Computed values

Formula, Space group, Case, observed, Method, Remark, Result
Sc₂PbSnO₆, No. 146, -, -, DFT-PBEsol, -, bulk modulus K 147 GPa
GaAl2B3Sb6, P3m1, -, -, PET-MAD-S 1.6 (machine-learned potential), -, volume 23.4 Å³/atom
Al₄TeSeS₂, No. 156, cell parameters taken from Ga₄TeSeS₂, -, rSCAN, -, calculated lowest direct bandgap 1.688 eV
CoFePt₂, No. 123, -, -, DFT-r2SCAN, not the ground state; doubtful: it includes the strain energy of another functional's geometry, formation energy -0.20 eV/atom
PbCdSeTe, No. 160, cell parameters taken from PbHgSeTe, -, PBE+D3(BJ), -, mean NN distance 2.810 Å; mean Cd-site bond distance (CN = 4) 2.814 Å
CeCu2Ge2, I4/mmm, -, -, DFT (LDA), doubtful, DOS near EF (about ±0.2 eV) 1.109 states/eV per atom; spin polarisation in the vicinity of the Fermi level 63.13 %
HoAuSn, F-43m, -, -, DFT-PBEsol, -, DOS near EF (about ±0.2 eV) 2.039 states/eV per atom; average Fermi velocity 0.942 10⁵ m/s; spin polarisation in the vicinity of the Fermi level -86.67 %; maximum site-projected spin moment 3.575 μ_B
TaWCN, No. 25, under biaxial strain of +2% in the (001) plane, -, MACE-MPA-0 (machine-learned potential), -, volume 10.9 Å³/atom
HfO2, Pca21, -, HfO2 (P21/c): volume = 11.53 Å³/atom (diffraction), MACE-MPA-0 (machine-learned potential), -, volume 11.2 Å³/atom
PdCuSn₈, No. 21, -, -, DFT-PBE, -, lowest optical phonon frequency at Γ (imaginary shown as negative) 35.65 1/cm
TaNb2N3, P-3m1, -, -, SevenNet-0 (machine-learned potential), -, formation energy -0.92 eV/atom
LiAlAs₂O₇, No. 5, -, -, PET-OMat-S (machine-learned potential), -, volume 11.3 Å³/atom